Calculated properties

YbAu₃B₂ (#191), keeping the YbRh₃B₂ lattice
functional: r²SCAN
remark: doubtful: two programs disagree under PBEsol
electronic density of states near the Fermi level (within about 0.2 eV): 0.335 states/eV per atom

thiourea (CH₄N₂S) (#62), at 8 GPa
functional: HSE06+D3
V/N: 8 Å³/atom
experiment: CH4N2S (Pnma) at ambient pressure: volume = 11.27 Å³/atom (diffraction)

Pt4Rh2NiAl7 (C2/m)
functional: r²SCAN
electronic density of states near the Fermi level (within about 0.4 eV): 0.395 states/eV per atom

Mg₂AlSi₂ (#71), [010] axis strained uniaxially by -1.6%
functional: r²SCAN
V/N: 18 Å³/atom

Pt₅Ge (#65)
functional: r²SCAN
electronic density of states near the Fermi level (within about 0.2 eV): 0.845 states/eV per atom

Pb₂Ti₂O₅ (#47)
functional: r²SCAN
ΔE_f: -2.3 eV atom⁻¹

Pt₂Se₃ (#166)
functional: rev-vdW-DF2
V/N: 20 Å³/atom

CaZrTeO₆ (#149)
functional: BEEF-vdW
ΔE_f: -2.4 eV atom⁻¹

Ti₃PbO (#221)
functional: PBEsol
electronic density of states near the Fermi level (within about 0.2 eV): 1.210 states/eV per atom
spin polarization near the Fermi level: -8.97 %
G_VRH: 32.63 GPa
modulus of elasticity (Hill average): 91.10 GPa
elastic stiffness constant C11: 177.5 GPa
elastic stiffness constant C12: 130.4 GPa

AgAu₃O₄ (#2), ordered P1̄ structure with 43% unlike-atom pairs
functional: SevenNet-0 (machine-learned potential)
ΔE relative to the P1̄ ordered structure (46% unlike pairs): 11.06 meV atom⁻¹

ReZrSe₄ (#65), keeping the ReTiSe₄ lattice
functional: r²SCAN
theoretical band gap E_g: 0.0 eV

BaAl₂ZrO₆ (#123), at 10 GPa
functional: LAK
V/N: 10 Å³/atom

Zn₂Ga₂S₂Se₃ (#164)
functional: rev-vdW-DF2
ΔE_f: -0.6 eV atom⁻¹

6H-SiC
functional: HLE17
theoretical E_g^dir: 3.992 eV
experiment: SiC (cubic, F-43m): smallest direct gap = 6.0 eV (300 K)

Hf₄Ni₃Au (#6)
functional: r2SCAN+rVV10
electronic density of states near the Fermi level (within about 0.2 eV): 0.589 states/eV per atom

tetragonal SrSnO₃, under biaxial strain of +3% in the (001) plane
functional: SevenNet-0 (machine-learned potential)
V/N: 14 Å³/atom
experiment: unstrained SrSnO3 (Pnma): volume = 13.07 Å³/atom (diffraction)

Ti₃Ru₄Ni₂Al₃ (#164)
functional: MACE-MPA-0 (machine-learned potential)
ΔE_f: -0.7 eV atom⁻¹

RhCo2 (Fd-3m)
functional: PBEsol
elastic stiffness constant C44: 106.3 GPa
maximum local spin moment: 1.838 μ_B
isotropic Poisson ratio (VRH): 0.325
v_L (polycrystal): 6.027 km/s
shear sound speed (polycrystalline): 3.069 km/s
Debye temperature from elastic constants: 450.9 K

CrCo₂ (#8), at 4 GPa
functional: MEAM (force field)
V/N: 11 Å³/atom

ordered Sr₀.₅Ca₀.₅AuGa (#164), [0001] axis strained uniaxially by -1%
functional: OFR2
theoretical band gap E_g: 0.0 eV

C₁₀H₂₂MgN₄O₁₆P₄ (#2), at 2 GPa
functional: rVV10
longest center-to-vertex distance in the O coordination polyhedron: 1.802 Å
volume change: -6.336 %

MgTcF6 (R-3)
functional: r²SCAN
remark: doubtful: the average over energy may be far from the value at the Fermi level itself, and can even change the other way
electronic density of states near the Fermi level (within about 0.2 eV): 1.987 states/eV per atom

GaTaO4 (P1)
functional: SOGGA
remark: doubtful: it includes the strain energy of another functional's geometry
ΔE_f: -2.4 eV atom⁻¹

RuO₂ (#136), biaxially strained by -3% in the (001) plane, cell otherwise fixed
functional: PBEsol
electronic density of states near the Fermi level (within about 0.2 eV): 0.529 states/eV per atom
strain energy: 37.69 meV atom⁻¹
average of the two in-plane principal stresses (tension taken as positive): -20.41 GPa

LiHfRhGe (#216)
functional: r²SCAN
electron effective mass: 0.59 m_e

La2Au6Tl (P-3m1)
functional: optB88-vdW
ΔE_f: -0.5 eV atom⁻¹

NpSi (#11), under biaxial strain of +3% in the (100) plane
functional: PBEsol
magnetic moment: 0.0 μB per atom

TaV₂CrN₄ (#160)
functional: PBEsol
remark: doubtful
electronic density of states near the Fermi level (within about 0.2 eV): 0.547 states/eV per atom
spin polarization near the Fermi level: -22.64 %
maximum local spin moment: 1.754 μ_B

Sc₂Ti₂ReAl₃ (#119)
functional: PBEsol
ΔE_f: -0.4 eV atom⁻¹

HfTaPt₂S₈ (#10)
functional: rev-vdW-DF2
electronic density of states near the Fermi level (within about 0.4 eV): 0.382 states/eV per atom

C₁₄H₁₄Cl₂N₂OZn (#2)
functional: rMS-RPBEl
remark: doubtful: it includes the strain energy of another functional's geometry
ΔE_f: -0.2 eV atom⁻¹

KPrO₂ (#166)
functional: PBEsol+SOC
theoretical band gap E_g: 0.0 eV